First-principles data

According to r²SCAN, CaPtSi3 [I4mm, #107] has a logarithmic moment ω_log of the Eliashberg spectral function at the r2SCAN level of 20.5 meV, a London magnetic penetration depth of the defect-free crystal from r2SCAN of 50 nm, a ξ_clean (r²SCAN) of 411 nm, a r2SCAN superconducting gap anisotropy on the Fermi surface of 38 % and a λep⟨(ħω)²⟩ with the r²SCAN functional of 376 meV². At the r2SCAN+rVV10 level, Nb3Si2 [P4/mbm, #127] shows a net magnetic moment μ of 0.00 μ_B/atom. At the r²SCAN level, Tc6RuRh [Pmm2, #25] shows a net magnetic moment μ of 0.00 μ_B/atom. According to r²SCAN, tetragonal NaAlH4 has a maximum phonon frequency ω_max at the Gamma point (no NAC) of 1815 cm^-1, a frequency of the most intense Raman mode in the 120–400 cm⁻¹ range of 200 cm^-1, a differential Raman cross-section per unit volume of the most intense peak between 120 and 400 cm⁻¹ of 125.2 10⁻⁹ per cm and steradian, a differential Raman cross-section per unit volume summed over all non-LO lines between 120 and 400 cm⁻¹ of 237.5 10⁻⁹ per cm and steradian and an area of the most intense Raman band in the 120–400 cm⁻¹ range as a percentage of the full-spectrum area of 10 %. In the lab, NaAlH4 (I41/a) shows a highest zone-centre phonon of 1762 cm⁻¹ (Raman). At the the learned potential PET-MAD, at its own relaxed structure and not DFT's level, Ac3RuIr2Sn3 [P-62m, #189] shows a MLIP-relaxed volume of 24.47 Å³ per atom, an E_f (MLIP energies, MLIP-relaxed geometries) of -0.629 eV/atom and a machine-learned force field energy above the hull of competing phases at MLFF-optimised geometries of 27 meV atom⁻¹. At the r²SCAN level, Ru3Al2Ge3 [P-1, #2] shows a calculated density of 8.02 g/cc, an E_coh per atom of 5.18 eV/atom and a density of states at the Fermi level of 0.009 per eV per atom. At the r2SCAN+rVV10 level, AcCrS3 [Imma, #74] shows an E_f of -1.78 eV/atom. According to HSE, LaTi2O5F [Pnma, #62] has a computed smallest direct band-gap energy Eg,dir of 4.46 eV.